Calculated properties

At the PBEsol level, KHgN3O6 [R3] shows an εs of 10. At the MACE-MPA-0 (machine-learned potential) level, Mg2FeH6 [Fm-3m] (+4.5% shear strain between [110] and [001]) (remark: without LO-TO splitting) shows a highest-frequency Γ mode without LO–TO splitting of 1910 1/cm. Measurements on unstrained Mg2FeH6 (Fm-3m) find a highest zone-centre phonon of 1873 cm⁻¹ (Raman and inelastic neutron scattering). According to v2-sregTM, ordered Ge0.5Sn0.5S0.25Te0.75 [P4mm, tetragonal] has a theoretical Eg of 0.2 eV. At the HSE06 level, BaFePtO6 [P-31c, trigonal] (ferromagnetic (0001) planes stacked antiferromagnetically) shows a largest on-site spin moment of 2.814 μB. At the HSE06 level, Mg4IrNiIn2 [P-6m2, hexagonal] shows a lowest zone-center optical phonon frequency (negative if imaginary) of 66.72 1/cm. According to PBEsol, GdVO4 [I4_1/amd, tetragonal] (under uniaxial strain of +1.5% in the [110] direction, other dimensions fixed) has a net spin moment of 1.2 μ_B/atom. According to r²SCAN, VNi [R-3m, rhombohedral] has a density of states within about 0.2 eV of the Fermi energy of 1.005 states/eV per atom, a Fermi-surface average of vF of 3.715 10⁵ m/s and a total energy with respect to the CsCl structure type of 74.63 meV atom⁻¹. At the TASK level, SnO [Pmn2_1, orthorhombic] ((100) plane strained biaxially by -1%) shows a CBM effective mass of 0.36 mₑ. According to HSE06, MnP-type ZrTe (under 2 GPa pressure) has a density of states within about 0.2 eV of the Fermi energy of 0.311 states/eV per atom. According to WC, IrCoGa2 [P4/mmm, tetragonal] has a net spin moment of 0.1 μ_B/atom. At the vdW-DF-cx level, ZrRh3B [Pm-3m, cubic] shows a theoretical Eg of 0.0 eV. According to HSE12, ScAgZnAl [F-43m, cubic] has a theoretical Eg of 0.0 eV.